- MoWSe$_3$Te (Pmm2, no. 25), V$_{W}^{×}$ defect (next to 4 Se and 2 Te), relative to the pure elements, supercell of 24 atoms: rVV10 E$_{form}$ 3.0 eV
- CoSc$_2$SiGe (C2/m, no. 12): SevenNet-0 (machine-learned potential) bulk modulus 110 GPa
- Pu3Al (P4mm): rVV10 density of electronic states g(E) within roughly 0.4 eV on either side of the Fermi level 2.339 states/eV per atom, maximum site-projected spin moment 3.645 Bohr magnetons
- TlCsTe (P3m1, no. 156), (11$\bar{2}$0) face, 7.5 Å slab: r²SCAN+SOC valence band maximum below the vacuum level 3.4 eV
- NiPdCaP$_2$, (100) thin film, thickness ≈ 8 Å: DFT (PBEsol) computed band gap E$_g$ 0.0 eV
- Sn$_2$Cu$_2$La$_3$ (Immm, no. 71), (100) face, 8.8 Å slab: DFT (PBEsol) work function φ 2.9 eV
- InPdSr (Pnma, no. 62): SOGGA density of electronic states g(E) within roughly 0.4 eV on either side of the Fermi level 0.523 states/eV per atom
- rocksalt GaTe (Fm$\bar{3}$m, no. 225): MACE-MPA-0 (machine-learned potential) V/N 26 Å3/atom [experiment: GaTe (C2/m): volume 29.94 Å³/atom (diffraction)]
- Ni$_2$Cr (I4/mmm, no. 139), (001) face, 10.7 Å slab: HISS computed band gap E$_g$ 0.0 eV
- AuPt$_4$ (I4/m, no. 87), (100) face, 9.4 Å slab: r2SCAN meta-GGA surface formation energy 1.9 J m⁻²
- Ag$_2$ThNa$_2$Se$_4$ (C2/m, no. 12), (001) face, 6.9 Å slab: vdW-DF2 (remark: doubtful: it includes the strain energy of another functional's geometry) surface formation energy 0.3 J m⁻²
- Ru$_6$YAs$_4$ (P$\bar{6}$m2, no. 187), Y$_{i}^{×}$ defect, 33-atom simulation cell: r2SCAN meta-GGA maximum host-atom displacement Δr$_{max}$ 1.221 Å
- CoIr, (010) thin film, ~8 Å slab cut parallel to {0001} of the hexagonal parent structure, with Pt occupying the outermost Co sites: HSE06 hybrid DFT computed band gap E$_g$ 0.0 eV
- Al$_{12}$V (Im$\bar{3}$, no. 204), Ge$_{Al}$ defect, 1 in every 24 substituted: r²SCAN+SOC density of electronic states g(E) within roughly 0.4 eV on either side of the Fermi level 0.455 states/eV per atom
- CuNbTe$_2$ (P2$_1$/m, no. 11), (010) face, 5.7 Å slab: HSE06 hybrid DFT computed band gap E$_g$ 0.8 eV
- MgSc2Ir (Fm-3m), (110) surface, 4.7 Å film: DFT (PBEsol) surface formation energy 1.2 J m⁻²
- GaZnIrSr (R3m, no. 160), V$_{Sr}^{×}$ defect, relative to the pure elements, supercell of 32 atoms: HSE06 hybrid DFT (remark: doubtful: it includes the strain energy of another functional's geometry) E$_{form}$ 2.7 eV
- V2Bi (I4/mmm): PBEsol+DMFT largest local d moment surviving at long times in the paramagnet 0.306 Bohr magnetons, largest instantaneous d-shell magnetic moment 1.981 Bohr magnetons, m*/m$_{band}$ 1.423
- ZrLaN$_2$ (R$\bar{3}$m, no. 166): r²SCAN+SOC density of electronic states g(E) within roughly 0.4 eV on either side of the Fermi level 0.272 states/eV per atom
- Ca2CdAsSb (Cmc21), Bi substituting for Cd, 1 in 6: HSE06 hybrid DFT computed largest E$_g$ near the Fermi energy 0.601 eV, computed ε(lowest unoccupied) − ε(highest occupied) 0.000 eV
- Al$_2$Ag$_2$Sr (P4/nmm, no. 129), (110) face, 6.6 Å slab: DFT (PBEsol) surface formation energy 1.0 J m⁻²
- AlCu$_4$Ca$_2$Ge$_3$ (C222, no. 21), Au$_{Cu}$ defect (site 3 of 3), 1 in every 12 substituted: DFT (PBEsol) substitution energy E$_{sub}$ -0.5 eV
- TiHfSSe$_3$ (Pm, no. 6): DFT-LDA computed band gap E$_g$ 0.0 eV
- Zr4Ti4CuAg3 (Cm): r2SCAN meta-GGA formation energy -0.1 eV per atom
- PdNb$_5$Ta$_2$ (I4/mmm, no. 139): HISS density of electronic states g(E) within roughly 0.4 eV on either side of the Fermi level 0.793 states/eV per atom
- A15 Mo$_3$Ge, In$_{Ge}$ defect, 1 in every 8 substituted: r2SCAN meta-GGA (remark: doubtful: the average over energy may be far from the value at the Fermi level itself, and can even change the other way) density of electronic states g(E) within roughly 0.4 eV on either side of the Fermi level 0.489 states/eV per atom
- pyrite-type IrO$_2$: r2SCAN meta-GGA density of electronic states g(E) within roughly 0.4 eV on either side of the Fermi level 0.616 states/eV per atom
- SnSeTe (Pnma): vdW-DF3-opt2 (remark: doubtful: it includes the strain energy of another functional's geometry) formation energy -0.2 eV per atom
- ferroelectric TaLiO$_3$ (R3c, no. 161), Ca$_{Li}$ defect, 1 in every 8 substituted: AM05 computed largest E$_g$ near the Fermi energy 3.347 eV, computed ε(lowest unoccupied) − ε(highest occupied) 0.000 eV [experiment: undoped TaLiO3 (R3c): band gap 4.7 eV]
- Ti$_3$Hf$_3$Ge$_2$Si (P$\bar{6}$2m, no. 189): DFT (PBEsol) V/N 17 Å3/atom
- AuIn2 (Fm-3m), Ni substituting for In, 1 in 16: HSE12s density of electronic states g(E) within roughly 0.4 eV on either side of the Fermi level 0.340 states/eV per atom
- Mg2Hf2Pt4SbAs3 (C2): PET-OMAD-S (machine-learned potential) bulk modulus 116 GPa